First-principles data

Within PBE, beta-Si2Sr in I4_1/amd is found to have a volume of 23.0 Å³/atom. In the lab, Si2Sr (I41/amd) shows a volume of 22.63 Å³/atom (diffraction).

PbPtS4 in P-3m1 (at the lattice parameters of SnPtS4) was studied in optB88-vdW, where its lowest optical phonon at the zone centre (negative if imaginary) equals 27.90 cm⁻¹.